Calculated properties

compound & symmetry & functional & remark & magnetic moment [μB per atom] & experiment \\
\hline
KCuH2 & I4/mcm & PBE & - & 0.00 & - \\
BaH$_{2}$ & Fm$\bar{3}$m & r2SCAN & - & 0.00 & - \\
NaP2N3F2 & R3 & HSE06 & - & 0.00 & - \\
FeOsSi$_{2}$ & Fm$\bar{3}$m & r2SCAN & - & 0.00 & - \\
GeO2 & I41/amd & HSE06 & - & 0.00 & - \\
Rh$_{3}$Zn$_{5}$ & Pnma & r2SCAN+rVV10 & - & 0.00 & - \\
Cs$_{8}$F$_{24}$Mn$_{5}$ & P4/mmm & r2SCAN+U & - & 0.08 & - \\
As$_{2}$Mg$_{5}$Te$_{2}$ & P$\bar{3}$m1 & r2SCAN+rVV10 & - & 0.00 & - \\
Fe$_{6}$Ga$_{6}$Zr & Immm & r2SCAN & - & 1.07 & - \\
KErTe2 & R-3m & r2SCAN & 4f moments left out & 0.00 & - \\
HLiO & P1 & r2SCAN+rVV10 & - & 0.00 & - \\
Cd$_{2}$IP$_{3}$ & C2/c & PBE & - & 0.00 & - \\
Cs$_{3}$F$_{5}$Zn & P$\bar{4}$3m & r2SCAN & - & 0.00 & - \\
MgPt$_{6}$W & Fm$\bar{3}$m & r2SCAN & - & 0.00 & - \\
Na$_{2}$O$_{4}$TiZn & C222$_{1}$ & HSE06 & - & 0.00 & - \\
AlOCl & Pmmn & optB86b-vdW & - & 0.00 & - \\
TlLuO2 & P63/mmc & r2SCANh & - & 0.00 & - \\
Bi$_{2}$ClInSe$_{4}$ & C2/m & r2SCAN+rVV10 & - & 0.00 & - \\
CO$_{8}$Rb$_{3}$V & Cm & r2SCAN & - & 0.00 & - \\
Eu$_{2}$GaSi$_{3}$ & P$\bar{3}$m1 & r2SCAN & - & 0.00 & - \\
HSnTi$_{3}$ & Pm$\bar{3}$m & r2SCAN & the magnetic order is undecided & 0.00 & - \\
AgBiCr$_{2}$O$_{6}$ & Imm2 & r2SCAN & - & 0.40 & - \\
In$_{2}$Ni$_{7}$O$_{26}$Si$_{8}$ & P1 & r2SCAN+U & the magnetic order is undecided & 0.05 & - \\
Fe$_{2}$Sc & Imma & r2SCAN & - & 1.46 & Fe2Sc (P63/mmc): net moment = 0.773 μB/atom (at 4 K, from magnetisation isotherms, on a powder) \\
H$_{2}$NiO$_{4}$Sn & P2$_{1}$ & LDA & - & 0.00 & - \\
HSbSrZn & P3m1 & HSE06 & - & 0.00 & - \\
CdMn$_{2}$Te$_{4}$ & Imma & r2SCAN & - & 1.14 & - \\
GeHfPt & Pnma & r2SCAN+rVV10 & - & 0.00 & - \\
F$_{10}$N$_{2}$Na$_{5}$V$_{2}$ & P$\bar{1}$ & r2SCAN+U & - & 0.05 & - \\
BiBr$_{4}$In & I4$_{1}$/a & optB86b-vdW & - & 0.00 & - \\
C$_{3}$CoS$_{6}$Ta$_{6}$ & C2/m & r2SCAN & - & 0.00 & - \\
F$_{5}$Ir & Cmc2$_{1}$ & r2SCAN & - & 0.00 & - \\